DFT results

* ordered Mg0.5Hg0.5S (P-4m2), Zn incorporated on the Hg sublattice, 1 in 8: HSE06 calculated largest spacing between adjacent energy levels near the Fermi level 2.239 eV, calculated electronic gap between occupied and empty levels 2.239 eV
* Zn2SiO4-II: PBE calculated largest spacing between adjacent energy levels near the Fermi level 2.875 eV, calculated electronic gap between occupied and empty levels 2.875 eV; vs experiment: Zn2SiO4 (willemite, R-3): band gap 5.4 eV
* Mg2CdZn3O6 (Cm), neutral Cd-on-Mg antisite (site 1 of 2), 24-atom cell: PBE calculated largest spacing between adjacent energy levels near the Fermi level 0.655 eV, calculated electronic gap between occupied and empty levels 0.655 eV
* GeSi3 (P1), neutral H interstitial, 24-atom cell: PBE calculated largest spacing between adjacent energy levels near the Fermi level 0.413 eV, calculated electronic gap between occupied and empty levels 0.000 eV
* Al2 As3 Ga1 (P3m1), Sb incorporated on the As sublattice (next to 1 Al and 3 Ga), 1 in 12: HSE06@PBE calculated largest spacing between adjacent energy levels near the Fermi level 1.627 eV, calculated electronic gap between occupied and empty levels 1.627 eV
* Li1 Sb1 Sr1 (Pnma): PBE+D3 calculated largest spacing between adjacent energy levels near the Fermi level 0.657 eV, calculated electronic gap between occupied and empty levels 0.657 eV
* Ge3 N8 Zr3 (R-3m): r²SCAN calculated largest spacing between adjacent energy levels near the Fermi level 1.589 eV, calculated electronic gap between occupied and empty levels 1.589 eV
* α-MgCl2 (R-3m), under +2% of biaxial strain in the (0001) plane: PBE calculated largest spacing between adjacent energy levels near the Fermi level 5.299 eV, calculated electronic gap between occupied and empty levels 5.299 eV; vs experiment: unstrained MgCl2 (R-3m): band gap 9.2 eV
* Nb1 O5 Ta1 (P2/m), As incorporated on the O sublattice (site 5 of 6), 10% As: HSE06 (remark: doubtful) calculated largest spacing between adjacent energy levels near the Fermi level 0.552 eV, M_tot per cell 0.500 μB, largest local spin magnetic moment μ_spin 0.186 μB
* Cd1 Mn1 Te2 (Cm), P incorporated on the Te sublattice (next to 1 Cd and 3 Mn), 1 in 16: PBEsol calculated largest spacing between adjacent energy levels near the Fermi level 0.624 eV, calculated electronic gap between occupied and empty levels 0.000 eV; vs experiment: undoped Cd1 Mn1 Te2 (alloy, F-43m): band gap 2.2 eV (293 K, optical absorption edge)
* As1 In3 P2 (P3m1), neutral P-on-As antisite defect, 24-atom cell: HSE06@PBE calculated largest spacing between adjacent energy levels near the Fermi level 0.962 eV, calculated electronic gap between occupied and empty levels 0.962 eV
* Al1 Cl6 Cs2 Na1 (Fm-3m), neutral H interstitial, 30-atom cell: PBE+D3(BJ) calculated largest spacing between adjacent energy levels near the Fermi level 1.738 eV, calculated electronic gap between occupied and empty levels 0.795 eV
* Cd1 Cs1 F3 (R-3m), under +3% of biaxial strain in the (111) plane (on the ordered crystal's own axes): HSE06 calculated largest spacing between adjacent energy levels near the Fermi level 5.182 eV, calculated electronic gap between occupied and empty levels 5.182 eV
* ferroelectric LiNbO3 (R3c): GLLB-SC calculated largest spacing between adjacent energy levels near the Fermi level 6.069 eV, calculated electronic gap between occupied and empty levels 6.069 eV; vs experiment: band gap 4.2 eV (trigonal, single crystal)
* ordered GaSb0.25As0.75 (P-43m), neutral Sb vacancy, 32-atom cell: WC calculated largest spacing between adjacent energy levels near the Fermi level 0.321 eV, calculated electronic gap between occupied and empty levels 0.000 eV; vs experiment: GaSb0.25As0.75 (alloy, F-43m): band gap 1.08 eV (film, 300 K, photoemission)
* O3 Sr1 Ti1 (Pm), Ni incorporated on the Ti sublattice, 1 in 6: r²SCAN calculated largest spacing between adjacent energy levels near the Fermi level 0.868 eV, calculated electronic gap between occupied and empty levels 0.777 eV; vs experiment: undoped O3 Sr1 Ti1 (cubic perovskite, Pm-3m): band gap 3.25 eV
* wurtzite Si0.5Ge0.5: r²SCAN calculated largest spacing between adjacent energy levels near the Fermi level 0.660 eV, calculated electronic gap between occupied and empty levels 0.660 eV; vs experiment: Si0.5Ge0.5 (alloy, amorphous): optical gap 1.45 eV (film, hydrogenated a-Si,Ge:H, about 50 at.% Ge, glow discharge, Tauc plot)
* ordered In0.5Al0.5P0.5As0.5 (Pmm2), Si incorporated on the Al sublattice, 1 in 8: LAK calculated largest spacing between adjacent energy levels near the Fermi level 1.753 eV, calculated electronic gap between occupied and empty levels 0.000 eV
* As2 Ga2 In1 P1 (P3m1): r²SCAN calculated largest spacing between adjacent energy levels near the Fermi level 0.498 eV, calculated electronic gap between occupied and empty levels 0.498 eV
* HfSeS (P-3m1): PBE0 calculated largest spacing between adjacent energy levels near the Fermi level 1.466 eV, calculated electronic gap between occupied and empty levels 1.466 eV
* LiC (Immm), Na substituting for Li, 1 in 16: HSE06@PBE calculated largest spacing between adjacent energy levels near the Fermi level 4.655 eV, calculated electronic gap between occupied and empty levels 4.655 eV
* ordered HfGe0.5Si0.5O4 (C2): HSE06@PBE calculated largest spacing between adjacent energy levels near the Fermi level 6.615 eV, calculated electronic gap between occupied and empty levels 6.615 eV
* ordered WSe1.75Te0.25 (P3m1), neutral Se vacancy (site 5 of 7), 36-atom cell: GFN1-xTB (tight binding) calculated largest spacing between adjacent energy levels near the Fermi level 0.278 eV, calculated electronic gap between occupied and empty levels 0.278 eV
* C1 In2 S1 (R3m): LAK calculated largest spacing between adjacent energy levels near the Fermi level 0.262 eV, calculated electronic gap between occupied and empty levels 0.262 eV